Calculated properties

MnZn (Pm-3m), (110) surface, 8.3 Å film
functional: LDA
net spin moment: 1.6 μB per atom

cubic CaSnO₃
functional: MACE-MPA-0 (machine-learned potential)
G_Hill: 83.07 GPa
Hill Young's modulus E_H: 210.4 GPa
elastic stiffness c11: 288.8 GPa
elastic stiffness c12: 80.48 GPa
elastic stiffness c44: 71.37 GPa
Poisson's ratio (Hill): 0.266
measured: CaSnO3 (Pnma): shear modulus 88 GPa (powder, ultrasonic interferometry)